Computed values

[PBEsol] intermetallic La₂ScIn₉ (P3̄m1, trigonal), +1% biaxial strain in the (0001) plane: lattice constant a = 6.617 Å, lattice constant c = 7.953 Å, density = 7.466 g/cm³, mean distance to the nearest neighbour = 3.198 Å, shortest distance from In to its first shell of neighbours = 3.164 Å, longest distance from In to its first shell of neighbours = 3.401 Å
[PBE+D3] ZnO, sheet, +1.5% biaxial strain in its plane: ionization energy = 4.35 eV
[PBE] intermetallic NaPb (Pm3̄m, cubic): volume = 28.5 Å³/atom; vs experimental value: NaPb (I41/acd): volume 31.04 Å³/atom (diffraction)
[PBE] InScO₃ (indium scandium oxide) (C2/m, monoclinic), on the lattice of InGaO3: theoretical band gap = 3.16 eV